Calculated properties

1. MgZrSb2 in R-3m: DFT (LDA) density of states within about 0.2 eV of the Fermi level 0.369 states/eV per atom, mean Fermi velocity 5.550 10⁵ m/s
2. FeNi in #166: DFT-PBEsol density of states within about 0.2 eV of the Fermi level 0.910 states/eV per atom, mean Fermi velocity 3.485 10⁵ m/s, spin polarisation near the Fermi level -45.76 %, largest spin moment on one atom 2.399 μB; vs measured: FeNi (alloy, Fm-3m): ordered moment 2.6 μB (for Fe, neutron diffuse scattering)
3. GaInSb₂ in #59, at p = 2 GPa: RPBE density of states within about 0.2 eV of the Fermi level 0.439 states/eV per atom
4. TiW2 in Cmmm: revPBE density of states within about 0.2 eV of the Fermi level 0.988 states/eV per atom
5. AsBiGaIn in #25, keeping the InGaAsSb lattice: DFT-PBEsol (remark: doubtful) density of states within about 0.2 eV of the Fermi level 0.059 states/eV per atom
6. Cu₂Mg in #227, at p = 15 GPa: DFT-PBE density of states within about 0.2 eV of the Fermi level 0.404 states/eV per atom
7. AsBiPd₂Sr in #107: DFT (r2SCAN) density of states within about 0.2 eV of the Fermi level 0.404 states/eV per atom
8. C₂NbSi in #156, +1.5% uniaxial deformation along [11̄00], cell otherwise fixed: DFT-PBEsol density of states within about 0.2 eV of the Fermi level 0.230 states/eV per atom, energy relative to the unstrained cell 2.824 meV/atom, uniaxial stress, positive in tension 5.099 GPa
9. CrO₆Pb₂Ti in #123: DFT-PBEsol density of states within about 0.2 eV of the Fermi level 0.312 states/eV per atom, spin polarisation near the Fermi level 99.99 %, largest spin moment on one atom 1.879 μB
10. cubic Laves phase Ni₂Sc: DFT-PBEsol density of states within about 0.2 eV of the Fermi level 0.769 states/eV per atom
11. Ge₃Ni₂Pt₂Si in #6: DFT-PBE density of states within about 0.2 eV of the Fermi level 0.359 states/eV per atom
12. STi in #194, +0.8% axial strain in the [0001] direction: DFT-PBEsol density of states within about 0.2 eV of the Fermi level 0.530 states/eV per atom, energy relative to the unstrained cell 0.484 meV/atom, uniaxial stress, positive in tension 2.039 GPa